When monoclinic Ca2Sn3PbTe6 (C2) is calculated with PBEsol (remark: doubtful: it relaxed to a cell whose proportions differ from the given one's by over 8%), the heat of formation is -0.74 eV/atom.
When Mg2SeS3 (Pm) is calculated with PET-MAD-S 1.6 (machine-learned potential), the shear modulus (VRH average) is 19.97 GPa, the isotropic Young's modulus in the Voigt–Reuss–Hill (VRH) scheme is 53.88 GPa, the frequency of the highest optical mode at Γ in the computed cell is 480.8 cm^-1, the ΔE_mix vs. R-3m MgSe2 and R-3m MgS2 is 14.99 meV per atom, the Poisson's ratio (Voigt–Reuss–Hill average) is 0.349 and the polycrystalline longitudinal sound velocity is 5.466 km/s.
We ran SevenNet-l3i5 (machine-learned potential) on YCuSnS3 (P21/m) and found that its heat of formation is -1.05 eV/atom.
When monoclinic Hf3ZrS2Se4Te2 (Cm) is calculated with rVV10, the mean atomic volume is 27.0 Å^3/atom.
When Rb2CdSnCl6 (R-3) is calculated with LDA, the hole effective mass (harmonic mean over directions) is 0.714 m_0.
When tetragonal AgCuSc2Se4 (I-4) (P = 4 GPa) is calculated with HSE06, the calculated smallest valence-to-conduction band gap at the same k-point is 2.599 eV.
We ran SG4 on trigonal Ge3Si2C (P3m1) (under biaxial strain of +1.6% in the (11-20) plane) and found that its mean atomic volume is 18.3 Å^3/atom.
We ran WC on tetragonal K2ScCl5 (P4/mmm) (remark: without LO-TO splitting) and found that its top zone-centre optical mode is 338 cm^-1.
When monoclinic Sr5MgO6 (C2/m) is calculated with LDA (VWN), the calculated smallest valence-to-conduction band gap at the same k-point is 3.352 eV.
Experiment gives BN (hexagonal (h-BN), P63/mmc) a smallest direct gap of 6.45 eV (film, doped, 300 K, photocurrent excitation spectroscopy). We ran HSE06 on cubic boron nitride (BN) (F-43m) (uniaxial [001] strain of +2.4%, laterally clamped) and found that its calculated smallest valence-to-conduction band gap at the same k-point is 10.31 eV.
We ran MGGAC on KY2NbO6 (C2/m) (remark: doubtful) and found that its hole effective mass (harmonic mean over directions) is 1.934 m_0.
We ran optB86b-vdW on orthorhombic MoNi5 (Cmmm) (remark: doubtful: it includes the strain energy of another functional's geometry) and found that its heat of formation is -0.06 eV/atom.
We ran PBEsol on Ge5S2Se3 (R-3m) and found that its calculated E_g is 0.00 eV.
We ran HSE06 on hexagonal Ti3Co2Ir3 (P-62m) and found that its mean atomic volume is 13.5 Å^3/atom.
When tetragonal Nb3Mo (P4/mmm) is calculated with r²SCAN, the density ρ is 8.991 g/cc, the average nearest-neighbor distance is 2.822 Å, the cell parameter a is 4.608 Å, the c-axis length is 3.258 Å and the Nb-site bond distance averaged over the first neighbor shell is 2.975 Å.
We ran r2SCAN+SOC on tetragonal HfLi (P4/nmm) and found that its mean atomic volume is 21.2 Å^3/atom.